DFT results

formula & symmetry & system & method & remark & result & experiment \\
\hline
silicon monophosphide & P-3m1, trigonal & neutral P vacancy, 36-atom host supercell & r2SCAN+D3(BJ) & doubtful & computed widest gap near the Fermi level 0.230 eV & undoped SiP (Cmc21): band gap 1.71 eV \\
Cd2Pb4Se5Te & P-3m1, trigonal & - & DFT-HSE06 & - & computed widest gap near the Fermi level 0.786 eV; computed gap between filled and empty levels 0.786 eV & - \\
ordered Cs2S0.5Se0.5 & R-3m, rhombohedral & neutral Cs vacancy (10-fold site), 24-atom host supercell & HISS & - & computed widest gap near the Fermi level 2.746 eV; net spin moment of the cell 1 μB; largest spin moment on one atom 0.492 μB & - \\
BiSc2SbTe6 & P1, triclinic & - & HSE06+D3(BJ) & - & computed widest gap near the Fermi level 1.207 eV; computed gap between filled and empty levels 1.207 eV & - \\
FeTeSe & P2/m, monoclinic & - & r2SCAN0 & - & computed widest gap near the Fermi level 1.057 eV; computed gap between filled and empty levels 1.057 eV & - \\
LaGe2TaO8 & I-4, tetragonal & Ba substitutional on La, 1/4 substitution & DFT-HSE06 & doubtful: the run may have ended in a false, metastable or unconverged electronic or spin state & computed widest gap near the Fermi level 3.222 eV; computed gap between filled and empty levels 0.000 eV & - \\
chromium manganese oxide (CrMnO4) & Cmcm, orthorhombic & In substitutional on Cr, 1/6 substitution & DFT-HSE06 & not the ground state; doubtful: the cell isn't fully relaxed & computed widest gap near the Fermi level 1.570 eV; computed gap between filled and empty levels 1.570 eV; net spin moment of the cell 27 μB; largest spin moment on one atom 4.275 μB & - \\
Cu2Sr2SSeF2 & P4mm, tetragonal & Mn substitutional on Cu, 1/8 substitution & r2SCAN+rVV10 & - & computed widest gap near the Fermi level 1.376 eV; computed gap between filled and empty levels 0.000 eV & - \\
MoZnInF6 & P312 & neutral F vacancy, 27-atom cell & DFT-HSE06 & doubtful & computed widest gap near the Fermi level 1.690 eV & - \\
CdAg2SiSe4 & I-42m, tetragonal & Zn substitutional on Cd, 1/4 substitution & BEEF-vdW & - & computed widest gap near the Fermi level 0.253 eV; computed gap between filled and empty levels 0.253 eV & - \\
MoW3Se2Te6 & P-6m2, hexagonal & - & HISS+SOC & - & computed widest gap near the Fermi level 0.330 eV; computed gap between filled and empty levels 0.330 eV & - \\
delafossite YCuO2 & R-3m & Co substituting for Cu, 1 in 7 & DFT-HSE06 & - & computed widest gap near the Fermi level 2.977 eV; computed gap between filled and empty levels 2.977 eV; net spin moment of the cell 2 μB; largest spin moment on one atom 2.028 μB & undoped YCuO2 (phase not stated): optical gap 3.5 eV \\
SrBaGeO4 & P21/m, monoclinic & La substitutional on Ba, 12.5% La-doped & DFT-HSE06 & - & computed widest gap near the Fermi level 5.133 eV; computed gap between filled and empty levels 0.000 eV & - \\
La2OSeF2 & R-3m, rhombohedral & I substitutional on Se, 1/6 substitution & DD-PBE0 & doubtful: a hybrid seldom loses a moment, so this one has probably kept a false state from its start & computed widest gap near the Fermi level 3.240 eV; computed gap between filled and empty levels 0.000 eV; net spin moment of the cell 0.000 μB; largest spin moment on one atom 0.000 μB & - \\
InScGe2O7 & C2, monoclinic & - & DD-RSH-CAM & - & computed widest gap near the Fermi level 6.521 eV; computed gap between filled and empty levels 6.521 eV & - \\
VZrO4F & C2/m, monoclinic & - & DFT-PBEsol & - & computed widest gap near the Fermi level 2.648 eV; computed gap between filled and empty levels 2.648 eV & - \\
Ge5Si & P-6m2, hexagonal & Al substitutional on Si, 1/8 substitution & DFT-HSE06 & - & computed widest gap near the Fermi level 0.442 eV; computed gap between filled and empty levels 0.000 eV & - \\
nickel tungsten oxide & P2/c, monoclinic & - & vdW-DF & not the ground state & computed widest gap near the Fermi level 0.725 eV; computed gap between filled and empty levels 0.725 eV & optical gap 3.0 eV (from a Tauc plot that assumes an indirect gap, at room temperature, by optical absorption, on a platelet of compacted powder) \\
In2Cd3GeO8 & P1, triclinic & Ga substitutional on Cd (site 1 of 3), 1/6 substitution & BLYP & - & computed widest gap near the Fermi level 0.433 eV; computed gap between filled and empty levels 0.000 eV & - \\
huanzalaite (magnesium wolframate) & - & Mn substitutional on W, 1/4 substitution & DD-r2SCANH & doubtful & computed widest gap near the Fermi level 2.946 eV & undoped MgWO4 (wolframite, P2/c): band gap 4.06 eV (direct, optical absorption) \\
scheelite-type YVO4 & I41/a & Ge substituting for V, 25% Ge & HISS & doubtful: the cells may differ in a second way, such as a distortion that only some of them made, so their differences needn't come from the stated change & computed widest gap near the Fermi level 4.004 eV; computed gap between filled and empty levels 0.152 eV; largest spin moment on one atom 0.357 μB & undoped YVO4 (I41/amd): optical gap 4.0 eV (absorption edge, approximate) \\
Ge2N2O & Cm & Sn substituting for Ge, 1 in 12 & DD-RSH-CAM & - & computed widest gap near the Fermi level 5.426 eV; computed gap between filled and empty levels 5.426 eV & - \\
Sc2Mg3SiO8 & Cm, monoclinic & Bi substitutional on Mg (site 1 of 3), 1/6 substitution & DD-RSH-CAM & - & computed widest gap near the Fermi level 2.914 eV; computed gap between filled and empty levels 2.848 eV; net spin moment of the cell 1 μB; largest spin moment on one atom 0.333 μB & - \\
α-strontium metasilicate & C2/c, monoclinic & Ag substitutional on Sr (site 2 of 2), 1/6 substitution & DFT-HSE06 & - & computed widest gap near the Fermi level 3.640 eV; computed gap between filled and empty levels 2.217 eV; net spin moment of the cell 1 μB; largest spin moment on one atom 0.553 μB & - \\
orthorhombic SrSnO3 & Pnma & Bi substituting for Sr, 1 in 8 & DFT-r2SCAN & - & computed widest gap near the Fermi level 2.512 eV; computed gap between filled and empty levels 0.000 eV & SrSnO3 (Pnma): optical gap 3.88 eV (298 K, direct allowed, undoped sample, UV-visible absorption) \\
sodium gallium germanide (Na5GaGe2) & P21/m, monoclinic & Pb substitutional on Ga, 1/4 substitution & DFT-HSE06 & - & computed widest gap near the Fermi level 0.283 eV; computed gap between filled and empty levels 0.000 eV & - \\
La2W3O12 & C2/c & - & DD-PBE0 & - & computed widest gap near the Fermi level 6.314 eV; computed gap between filled and empty levels 6.314 eV & - \\
chalcopyrite copper aluminum selenide & - & Sn substitutional on Cu, 1/10 substitution & r2SCAN+D3(BJ)-ATM+SOC & - & computed widest gap near the Fermi level 1.480 eV; computed gap between filled and empty levels 0.000 eV & undoped CuAlSe2 (chalcopyrite, I-42d): band gap 2.65 eV (110 K, direct) \\
zirconium tin selenide (ZrSnSe4) & - & two-dimensional (2D) nanosheet & DFT (LDA) & - & computed widest gap near the Fermi level 0.428 eV; computed gap between filled and empty levels 0.428 eV & - \\
skippenite (Bi2Se2Te) & - & Cd substitutional on Bi, 1/14 substitution & r2SCAN+rVV10 & - & computed widest gap near the Fermi level 1.123 eV; computed gap between filled and empty levels 0.000 eV & undoped Bi2Se2Te (alloy, R-3m): band gap 0.25 eV (ARPES at 10-80 K) \\
SrSn2Te3 & Pmc21 & Bi substituting for Sn (6-fold site), 1 in 8 & DFT (LDA) & doubtful: the moment doesn't fit the electron count, so bands are partly filled on this k-mesh & computed widest gap near the Fermi level 0.299 eV; computed gap between filled and empty levels 0.000 eV & - \\
cesium magnesium thallium chloride (CsMgTlCl6) & P312, trigonal & - & HISS & - & computed widest gap near the Fermi level 4.453 eV; computed gap between filled and empty levels 4.453 eV & - \\